Ca4BiAs2 (I-42d)
functional: r2SCAN+rVV10
remark: metallic, and in good metals electrons carry most of the heat
bulk over shear modulus: 2.47
longitudinal sound speed: 3.91 km/s
transverse sound speed: 2.01 km/s
mean sound speed: 2.25 km/s
Debye temperature: 223 K
minimum lattice thermal conductivity: 0.49 W/(m K)

CaNbO3 (P-1)
functional: r2SCAN
bulk over shear modulus: 2.30
longitudinal sound speed: 6.90 km/s
transverse sound speed: 3.62 km/s
mean sound speed: 4.05 km/s
Debye temperature: 512 K
minimum lattice thermal conductivity: 1.4 W/(m K)

Sr2ZrPt7Ge3 (I-4m2)
functional: r2SCAN
remark: metallic, and in good metals electrons carry most of the heat
bulk over shear modulus: 2.67
longitudinal sound speed: 4.02 km/s
transverse sound speed: 2.01 km/s
mean sound speed: 2.25 km/s
Debye temperature: 251 K
minimum lattice thermal conductivity: 0.63 W/(m K)

CeMnNi4 (F-43m)
functional: r2SCAN
remark: metallic, and in good metals electrons carry most of the heat
bulk over shear modulus: 2.31
longitudinal sound speed: 5.17 km/s
transverse sound speed: 2.71 km/s
mean sound speed: 3.03 km/s
Debye temperature: 377 K
minimum lattice thermal conductivity: 1.0 W/(m K)

LaIr2Ga5 (Immm)
functional: r2SCAN
remark: metallic, and in good metals electrons carry most of the heat
bulk over shear modulus: 2.59
longitudinal sound speed: 3.92 km/s
transverse sound speed: 1.98 km/s
mean sound speed: 2.22 km/s
Debye temperature: 250 K
minimum lattice thermal conductivity: 0.63 W/(m K)

Rb2Ca2Si3O9 (Pc)
functional: r2SCAN
bulk over shear modulus: 2.10
longitudinal sound speed: 5.84 km/s
transverse sound speed: 3.15 km/s
mean sound speed: 3.52 km/s
Debye temperature: 414 K
minimum lattice thermal conductivity: 1.1 W/(m K)

Sc2IrPdGa4 (Amm2)
functional: r2SCAN
remark: metallic, and in good metals electrons carry most of the heat
bulk over shear modulus: 2.60
longitudinal sound speed: 4.80 km/s
transverse sound speed: 2.42 km/s
mean sound speed: 2.71 km/s
Debye temperature: 316 K
minimum lattice thermal conductivity: 0.82 W/(m K)

ZrGeSeS3 (Cmc21)
functional: r2SCAN+rVV10
bulk over shear modulus: 1.50
longitudinal sound speed: 3.81 km/s
transverse sound speed: 2.26 km/s
mean sound speed: 2.50 km/s
Debye temperature: 264 K
minimum lattice thermal conductivity: 0.58 W/(m K)

LaMgAu4Al2 (R-3m)
functional: r2SCAN
remark: metallic, and in good metals electrons carry most of the heat
bulk over shear modulus: 2.69
longitudinal sound speed: 3.73 km/s
transverse sound speed: 1.86 km/s
mean sound speed: 2.08 km/s
Debye temperature: 230 K
minimum lattice thermal conductivity: 0.57 W/(m K)

CaPtF6 (R-3)
functional: r2SCAN
bulk over shear modulus: 1.29
longitudinal sound speed: 2.75 km/s
transverse sound speed: 1.70 km/s
mean sound speed: 1.87 km/s
Debye temperature: 228 K
minimum lattice thermal conductivity: 0.57 W/(m K)

LaSc2Si4 (Immm)
functional: r2SCAN
remark: metallic, and in good metals electrons carry most of the heat
bulk over shear modulus: 1.61
longitudinal sound speed: 6.61 km/s
transverse sound speed: 3.85 km/s
mean sound speed: 4.27 km/s
Debye temperature: 471 K
minimum lattice thermal conductivity: 1.1 W/(m K)

BaIr4Si4 (I4/m)
functional: r2SCAN
remark: metallic, and in good metals electrons carry most of the heat
bulk over shear modulus: 2.73
longitudinal sound speed: 4.86 km/s
transverse sound speed: 2.41 km/s
mean sound speed: 2.71 km/s
Debye temperature: 310 K
minimum lattice thermal conductivity: 0.80 W/(m K)

La2Pt4P3 (I-4m2)
functional: r2SCAN
remark: metallic, and in good metals electrons carry most of the heat
bulk over shear modulus: 2.84
longitudinal sound speed: 4.43 km/s
transverse sound speed: 2.17 km/s
mean sound speed: 2.43 km/s
Debye temperature: 272 K
minimum lattice thermal conductivity: 0.69 W/(m K)

Zr8C3P2N3 (P-3m1)
functional: r2SCAN
remark: metallic, and in good metals electrons carry most of the heat
bulk over shear modulus: 1.48
longitudinal sound speed: 7.88 km/s
transverse sound speed: 4.70 km/s
mean sound speed: 5.20 km/s
Debye temperature: 642 K
minimum lattice thermal conductivity: 1.7 W/(m K)

La3Rh2Ge4 (C2/m)
functional: r2SCAN
remark: metallic, and in good metals electrons carry most of the heat
bulk over shear modulus: 2.01
longitudinal sound speed: 4.44 km/s
transverse sound speed: 2.43 km/s
mean sound speed: 2.71 km/s
Debye temperature: 286 K
minimum lattice thermal conductivity: 0.65 W/(m K)

Hf3Co2Au3 (P-62m)
functional: r2SCAN
remark: metallic, and in good metals electrons carry most of the heat
bulk over shear modulus: 2.20
longitudinal sound speed: 4.11 km/s
transverse sound speed: 2.18 km/s
mean sound speed: 2.44 km/s
Debye temperature: 283 K
minimum lattice thermal conductivity: 0.72 W/(m K)

Cs2VO(P2O7) (Pnma)
functional: r2SCAN+U
bulk over shear modulus: 2.61
longitudinal sound speed: 3.65 km/s
transverse sound speed: 1.84 km/s
mean sound speed: 2.06 km/s
Debye temperature: 234 K
minimum lattice thermal conductivity: 0.60 W/(m K)

Au7Zn3 (C2/m)
functional: r2SCAN
remark: metallic, and in good metals electrons carry most of the heat
bulk over shear modulus: 8.25
longitudinal sound speed: 3.18 km/s
transverse sound speed: 1.03 km/s
mean sound speed: 1.17 km/s
Debye temperature: 137 K
minimum lattice thermal conductivity: 0.45 W/(m K)

Mg3FeAl8Si10O36 (C2)
functional: r2SCAN+U
bulk over shear modulus: 2.55
longitudinal sound speed: 8.91 km/s
transverse sound speed: 4.52 km/s
mean sound speed: 5.07 km/s
Debye temperature: 634 K
minimum lattice thermal conductivity: 1.8 W/(m K)

BaZr(PO4)2 (P-3m1)
functional: r2SCAN
bulk over shear modulus: 1.67
longitudinal sound speed: 5.78 km/s
transverse sound speed: 3.33 km/s
mean sound speed: 3.70 km/s
Debye temperature: 445 K
minimum lattice thermal conductivity: 1.1 W/(m K)

SnAs (I4mm)
functional: r2SCAN+rVV10
remark: metallic, and in good metals electrons carry most of the heat
bulk over shear modulus: 1.69
longitudinal sound speed: 4.07 km/s
transverse sound speed: 2.34 km/s
mean sound speed: 2.60 km/s
Debye temperature: 266 K
minimum lattice thermal conductivity: 0.58 W/(m K)
experiment: SnAs (Fm-3m): Debye temperature = 204 K (single crystal, calorimetric, T^3 term of low-temperature specific heat)

MgInMoF6 (P-31c)
functional: r2SCAN+U
bulk over shear modulus: 3.02
longitudinal sound speed: 3.80 km/s
transverse sound speed: 1.82 km/s
mean sound speed: 2.05 km/s
Debye temperature: 237 K
minimum lattice thermal conductivity: 0.63 W/(m K)

Sc3Ag4Ge2Si2 (Immm)
functional: r2SCAN
remark: metallic, and in good metals electrons carry most of the heat
bulk over shear modulus: 1.96
longitudinal sound speed: 5.27 km/s
transverse sound speed: 2.90 km/s
mean sound speed: 3.24 km/s
Debye temperature: 368 K
minimum lattice thermal conductivity: 0.90 W/(m K)

Y4Ru3Cu (P4/mmm)
functional: r2SCAN
remark: metallic, and in good metals electrons carry most of the heat
bulk over shear modulus: 2.25
longitudinal sound speed: 4.75 km/s
transverse sound speed: 2.51 km/s
mean sound speed: 2.81 km/s
Debye temperature: 309 K
minimum lattice thermal conductivity: 0.74 W/(m K)